{"compound": "α-Ga2O3", "system": "[0001] axis strained uniaxially by -1%", "method": "PBEsol", "cell volume per atom [Å^3/atom]": 9.7, "expt.": "unstrained Ga2O3 (C2/m): volume = 10.44 Å³/atom (273 K, diffraction)"}